[GGA-PBEsol] NaCuCl2 (Amm2): ρ = 3.410 g/cc, nearest-neighbor distance averaged over all atoms = 2.438 Å, unit cell dimension a = 3.546 Å, unit cell dimension b = 3.455 Å, unit-cell edge length c = 12.52 Å, average of the 5 shortest interatomic distances from the Cu site = 2.498 Å
[PBE+D3(BJ)] tolbachite (CuCl2): ρ = 3.478 g/cc, nearest-neighbor distance averaged over all atoms = 2.284 Å, unit cell dimension a = 6.829 Å, unit cell dimension b = 3.313 Å, unit-cell edge length c = 6.533 Å, conventional unit cell angle β = 119.7 deg [observed: density 3.4 g/cm³ (tolbachite), a = 6.897, b = 3.296, c = 6.816 Å (monoclinic layered, 293 K, x-ray powder diffraction, on the paper's own axes)]